{"compound": "2H-SiC", "space_group": "P63mc", "system": "-0.75% biaxial strain in the (0001) plane", "method": "PBE", "energy relative to the unstrained cell [meV/atom]": 2.276, "mean in-plane stress, positive in tension [GPa]": -4.533}
{"compound": "lanthanum iron gallium oxide (La2FeGaO6)", "space_group": "R-3", "system": "lattice fixed to that of La2FeAlO6", "method": "PBE", "mean distance to the nearest neighbour [Å]": 2.058, "mean distance from the Ga site to its 6 nearest neighbours [Å]": 1.973}
{"compound": "YScN2", "space_group": "Cm", "method": "PBEsol", "formation energy [eV/atom]": -1.93}
{"compound": "scandium indium aluminum oxide (ScIn2AlO6)", "space_group": "R3", "method": "PBEsol", "formation energy [eV/atom]": -2.44}
{"compound": "Ge2Pd7Si2", "space_group": "P3m1", "method": "PBEsol", "density of states within about 0.4 eV of the Fermi level [states/eV per atom]": 0.328}
{"compound": "Li2ZnFeF7", "space_group": "Ima2", "method": "PBE+U", "formation energy [eV/atom]": -2.82}
{"compound": "Cu2OSe", "space_group": "P-4m2", "system": "-1.6% equibiaxial strain in (001)", "method": "PET-OMat-S (machine-learned potential)", "energy relative to the unstrained cell [meV/atom]": 2.000, "mean in-plane stress, positive in tension [GPa]": -1.290}
{"compound": "orthorhombic BaI2", "space_group": "Pnma", "method": "HSE06@PBE", "computed band gap [eV]": 4.19}
{"compound": "Al2NP", "space_group": "R3m", "system": "-2.4% equibiaxial strain in (0001)", "method": "PET-OMat-S+D3(BJ) (machine-learned potential)", "remark": "without LO-TO splitting", "highest zone-center phonon frequency [cm-1]": 661}
{"compound": "SrZrPt2Bi2", "space_group": "R3m", "system": "+2.25% biaxial strain in the (0001) plane", "method": "PET-MAD-S 1.6 (machine-learned potential)", "volume [Å³/atom]": 26.6}
{"compound": "zinc cobalt bromide (Zn3CoBr8)", "system": "two-dimensional (2D) nanosheet", "method": "PBEsol", "electron affinity [eV]": 5.77}
{"compound": "NiAs-type BaO", "space_group": "P63/mmc", "system": "-1% biaxial strain in the (0001) plane", "method": "MACE-MPA-0 (machine-learned potential)", "energy relative to the unstrained cell [meV/atom]": 2.059, "mean in-plane stress, positive in tension [GPa]": -1.536}
{"compound": "palladium nickel arsenide (PdNiAs)", "space_group": "P-62m", "system": "+2.4% strain applied along the [11-20] axis", "method": "PET-MAD-S 1.6 (machine-learned potential)", "energy relative to the unstrained cell [meV/atom]": 2.440, "uniaxial stress, positive in tension [GPa]": 2.348}
{"compound": "molybdenum tantalum sulfide (Mo3TaS8)", "space_group": "P-6m2", "method": "r2SCAN+rVV10", "remark": "doubtful: it includes the strain energy of another functional's geometry", "formation energy [eV/atom]": -1.09}
{"compound": "AsGa3P2", "space_group": "P3m1", "method": "PET-OMAD-S (machine-learned potential)", "bulk modulus [GPa]": 73}
{"compound": "PbS2O5", "space_group": "P21/c", "method": "HSE06", "computed band gap [eV]": 5.11}
{"compound": "Pb6C5Ge", "space_group": "P3m1", "method": "optB88-vdW", "density of states within about 0.4 eV of the Fermi level [states/eV per atom]": 0.214}
{"compound": "intermetallic LuAuSn", "space_group": "P63mc", "system": "under 1.5 GPa", "method": "PBEsol", "change in volume [%]": -1.612}
{"compound": "magnesium zinc oxide (MgZn6O7)", "space_group": "C2/m", "method": "MACE-MPA-0+D3(BJ) (machine-learned potential)", "bulk modulus [GPa]": 188}
{"compound": "ordered Sn0.5Ge0.5N", "space_group": "I-42d", "method": "r2SCAN", "remark": "doubtful", "density of states within about 0.2 eV of the Fermi level [states/eV per atom]": 0.023}
{"compound": "full-Heusler GeMnNi2", "system": "+1.5% strain applied along the [001] axis", "method": "PBEsol", "density [g/cm³]": 8.718, "mean distance to the nearest neighbour [Å]": 2.475, "shortest distance from Ge to its first shell of neighbours [Å]": 2.475, "longest distance from Ge to its first shell of neighbours [Å]": 2.475, "mean transverse strain [%]": -0.751}
{"compound": "BP", "space_group": "P-6m2", "system": "+1% biaxial strain in the (0001) plane", "method": "HSE06@PBE", "remark": "doubtful: the k-points may have missed a band edge, or a crossing of bands", "computed band gap [eV]": 1.10, "observed": "unstrained BP (F-43m): band gap 2.0 eV (298 K)"}
{"compound": "Ga2InPSb2", "space_group": "Imm2", "method": "PBEsol", "lattice constant a [Å]": 4.245, "lattice constant b [Å]": 4.281, "lattice constant c [Å]": 18.10, "density [g/cm³]": 5.338, "mean distance to the nearest neighbour [Å]": 2.561, "shortest distance from In to its first shell of neighbours [Å]": 2.576}
{"compound": "3R-WS2", "space_group": "R3m", "system": "+2% biaxial strain in the (10-10) plane", "method": "SevenNet-l3i5+D3(BJ) (machine-learned potential)", "remark": "without LO-TO splitting", "highest zone-center phonon frequency [cm-1]": 433, "observed": "unstrained WS2 (P63/mmc): highest zone-centre phonon 438.3 cm⁻¹ (powder, 300 K, infrared reflectance)"}
{"compound": "Bi2PbSi", "space_group": "R3m", "system": "under 2 GPa", "method": "r2SCAN+rVV10", "computed band gap [eV]": 0.00}
{"compound": "LaSbIn2O6", "space_group": "P-3m1", "method": "PBEsol", "mean electron effective mass [m_e]": 0.66}
{"compound": "manganese selenide (MnSe)", "space_group": "P63/mmc", "system": "under 4 GPa", "method": "PET-OMat-S (machine-learned potential)", "remark": "not the ground state", "volume [Å³/atom]": 17.3, "observed": "MnSe (P63mc) at ambient pressure: volume 24.70 Å³/atom (diffraction)"}
{"compound": "ZrTi3Si4", "space_group": "Cmc21", "method": "MACE-MPA-0 (machine-learned potential)", "bulk modulus [GPa]": 144}
{"compound": "PbFCl-type BrFSr", "method": "PBE+D3+SOC", "remark": "doubtful", "hole mass (harmonic mean over directions) [m_e]": 1.103}
{"compound": "Mg3SSe2", "space_group": "P3m1", "system": "-1.5% uniaxial strain along [11-20], other dimensions held", "method": "rev-vdW-DF2", "computed band gap [eV]": 2.52}
{"compound": "ordered Mg0.75Cd0.25Te", "space_group": "P-43m", "method": "PET-MAD-S 1.6 (machine-learned potential)", "longitudinal speed of sound in a polycrystal [km/s]": 3.474, "transverse speed of sound in a polycrystal [km/s]": 1.647, "elastic Debye temperature [K]": 170.2}
{"compound": "Cd2S2SeSn", "space_group": "Imm2", "method": "PBE", "remark": "doubtful: it includes the strain energy of another functional's geometry", "formation energy [eV/atom]": -0.45}